Simulation summary

formula  symmetry  functional  result  experiment
tetragonal CoMnAlO4  No. 91  r²SCAN+U  valence band effective density of states Nv at room temperature 9.2e+19 cm⁻³; splitting between the top valence band and the next same-spin band 0.14 eV; ΔE to VB top of opposite spin 1.42 eV  -
(NH3OH)C3H2O2N9  P1  r²SCAN+rVV10  volume per atom 9.1 A^3/atom  volume = 9.53 Å³/atom (296 K, diffraction)